Calculated properties

Sc4Zn (C2/m), (111) slab / PBEsol / surface energy: 1.31 J/m^2
Cd2Ge3O8 (C2/m) / a photodiode's simulation (drift-diffusion, with HSE06's gap and AMSET on r2SCAN's bands) / bandwidth × quantum efficiency: 0.00 GHz / quantum efficiency η at λ = 355 nm: 0.00 %
VP6O12 (R-3) / r2SCAN / E_form: -1.74 eV/atom
Ge2Se3 (P21/c), (100) surface / r2SCAN+rVV10 / valence band maximum below the vacuum level: 5.75 eV
Zr5Ge3 (P63/mcm) / r2SCAN / mass per unit volume: 7.04 g/cm³ / energy above the convex hull of competing phases: -13 meV atom⁻¹ / cohesion energy: 5.88 eV/atom / electronic DOS g(E_F): 0.42 per eV per atom [experimental value: density 7.29 g/cm³ (Mn5Si3 type, x-ray density)]
Ag3Al (P63/mmc) / r2SCAN / shear modulus G: 24 GPa / E: 66 GPa
BiGa2Se4 (P4/nnc), temperature: 900, bands: hse06, carriers: electrons, doping: 19 / strained cells' levels (r2SCAN, without spin-orbit coupling) / deformation potential constant E_1 for electrons: 1.3 eV
ordered Ga0.5Al1.5O3 (P-1) / the Bethe-Salpeter equation (on r2SCAN's bands) / Bethe-Salpeter binding energy E_b of the first singlet exciton: 0.539 eV / oscillator strength of the first bright exciton along its strongest polarization direction: 3.26 per nm³ / total oscillator strength of the lowest bright exciton: 1.09 per nm³ / offset above S_1 of the lowest singlet exciton that is not optically dark: 0.000 meV / energy of the first bright exciton relative to the lowest singlet exciton: 0.000 meV
ZnTe (F-43m) / r2SCAN / low-frequency dielectric constant: 10.5 [experimental value: static permittivity 10.4 (zincblende)]
CsK2Ho(PO4)2 (P-3m1) / r2SCAN / mass per unit volume: 4.28 g/cm³ / energy above the convex hull of competing phases: -8 meV atom⁻¹
YScS2 (R-3m) / PBEsol / mass per unit volume: 4.40 g/cm³ / energy above the convex hull of competing phases: 21 meV atom⁻¹ / electronic DOS g(E_F): 0.48 per eV per atom
K2Si2S5 (C2/c) / r2SCAN+rVV10 / cell volume per atom: 25.4 Å³ per atom
TmZr2Sn (Cmcm) / r2SCAN with the coupling to phonons / r2SCAN Sommerfeld coefficient: 3.46 mJ/(mol K²)
MgGa2SiN4 (Pmn21) / a fit to the RPA's screening (on r2SCAN's bands) / range-separation parameter of the model dielectric function: 1.40 Å⁻¹
Ge2Te3 (C2) / r2SCAN / mass per unit volume: 4.87 g/cm³ / energy above the convex hull of competing phases: 4 meV atom⁻¹ / cohesion energy: 2.97 eV/atom
PHS2 (Pna21) / at 0 K, r2SCAN / largest clamped electro-optic coefficient: 2.18 pm/V / maximum ratio of clamped n³r to the dielectric constant in the field direction: 4.13 pm/V / clamped Pockels figure of merit n³r maximised over direction: 17.8 pm/V
Fe6Ga (C2/m) / r2SCAN / E_form: -0.07 eV/atom
YbTe (ytterbium telluride) (Fm-3m) / r2SCAN / calculated electronic band gap: 0.00 eV [experimental value: band gap 2.0 eV]
RbAl(SeO4)2 (P-3m1) / the static χ⁽²⁾, static, by perturbation theory / static SHG d_max (parallel polarizations): 0.00 pm/V / static Kurtz–Perry effective NLO coefficient d_KP: 0.00 pm/V
Y3Rh2Cu (P-3m1) / r2SCAN / net magnetic moment μ: 0.00 Bohr magnetons per atom
Ca3SnSe4 (P4/mmm) / HSE06 / optical birefringence at a wavelength of 193 nm based on the HSE06 electronic structure: 0.519 / refractive index n at 193 nm from the HSE06 band structure: 1.93
PbNi2InO6 (R3), (10-14) slab / r2SCAN / surface energy: 1.22 J/m^2
Ni3RuSi2 (Pmc21) / anisotropic Eliashberg theory in r2SCAN / T_c (anisotropic Eliashberg, r2SCAN, any SOC correction included): 0.0 K
Hf3ZnN (Cmcm) / Eliashberg theory (on r2SCAN's linear response, with PBEsol's spin-orbit correction) / ξ_clean: 365 nm / λ⟨ω²⟩ (r2SCAN, with any SOC correction): 240 meV² / logarithmic average phonon frequency ω_log in r2SCAN, including any spin-orbit correction: 15.1 meV
In2GeS (I-42d), (102) slab / r2SCAN / surface energy: 0.56 J/m^2
Li4BaP2 (R-3m) / Boltzmann equation in r2SCAN / wave-like tunneling fraction of the lattice thermal conductivity at room temperature from the Boltzmann transport equation with r2SCAN: 7.56 % / lattice thermal conductivity anisotropy ratio κ_max/κ_min at room temperature (BTE, r2SCAN): 1.29 / lowest principal lattice thermal conductivity at room temperature from the phonon Boltzmann equation with r2SCAN force constants: 2.62 W/(m·K) / mean phonon Γ/ω at room temperature (r2SCAN BTE): 2.72 % / κ_l,avg at room temperature (r²SCAN): 3.1 W/(m·K)
ordered Sr0.8Ca0.2O (I4/m) / AMSET (on r2SCAN's bands) / electron mobility in the photodiode: 37.7 cm² V⁻¹ s⁻¹ / hole drift mobility in the photodiode: 6.0 cm² V⁻¹ s⁻¹
Zn3BeS4 (R3m) / HSE06 / lattice thermal conductivity along the a axis at room temperature from the Boltzmann transport equation with HSE06: 17.42 W/(m·K) / b-axis lattice thermal conductivity at room temperature (HSE06, phonon BTE): 17.42 W/(m·K) / lattice thermal conductivity along the c axis at room temperature (BTE, HSE06): 15.87 W/(m·K) / phonon MFP at 50% of cumulative κ_L at room temperature from the HSE06 Boltzmann transport equation: 129.8 nm / direction-averaged LTC in the isotopically pure limit at room temperature (phonon BTE at the HSE06 level): 18.08 W/(m·K) / four-phonon scattering rate normalized to the total rate for heat-carrying phonons at room temperature (BTE at the HSE06 level): 10.1 %
hexagonal Li2O2 (P63/mmc) / PBE0 / cell volume per atom: 8.0 Å³ per atom [experimental value: volume 8.37 Å³/atom (diffraction)]
NiS3O9 (Cc), (20-1) slab / r2SCAN+U / surface energy: 0.33 J/m^2
Zr4CuAl (P-6m2) / r2SCAN, from the optical spectrum / Drude plasma frequency: 2.65 eV
Sc2SnO5 (Cmc21) / Boltzmann equation in the hybrid HSE06 / relative weight of the Wigner coherence term in κ_lat at room temperature (BTE with the HSE06 hybrid functional): 2.87 % / κ_L,max/κ_L,min at room temperature (HSE06, BTE): 1.28 / smallest principal value of the HSE06 BTE lattice thermal conductivity tensor at room temperature: 12.14 W/(m·K) / mean frequency-normalised phonon linewidth at room temperature from HSE06 Boltzmann transport: 1.53 % / HSE06 lattice thermal conductivity κ_lat at room temperature, averaged over x, y and z: 14.3 W/(m·K)